Simulation summary

crystal  space group  system  experimental value  method  remark  V/N [Å^3/atom]
SrPdSn2Si  I4mm  -  -  r2SCAN+rVV10  -  23.2
Al6N5As  P31m  -  -  PBEsol  -  11.9
Mg6NiPtPd4  I4/mmm  -0.8% strain applied along the [001] axis  -  MACE-MPA-0 (machine-learned potential)  doubtful: it relaxed to a cell whose proportions differ from the given one's by over 8%  15.7
NbPt  Amm2  -  -  r2SCAN  -  16.6
Cu2ZnSiS2Se2  Fmm2  -  -  LDA  -  18.7
NbAl2C2  R-3m  -  -  r2SCAN+SOC  -  11.9
zinc blende MgSe  -  +1.2% (001) biaxial strain  -  PET-OMAD-S (machine-learned potential)  -  26.3
FeSi2  P4/mmm  +2% uniaxial strain along [001]  unstrained FeSi2 (P4/mmm): volume = 12.88 Å³/atom (diffraction)  vdW-DF3-opt1  -  12.4
WVRu6  P-6m2  -  -  HSEsol  -  13.3
Fe4CoNi  P2/m  -  -  SevenNet-l3i5 (machine-learned potential)  -  11.6
BaRh3Ge2  P6/mmm  -  -  SOGGA  -  17.6
Ge3Si5  I-42m  -  -  PBEsol  -  20.9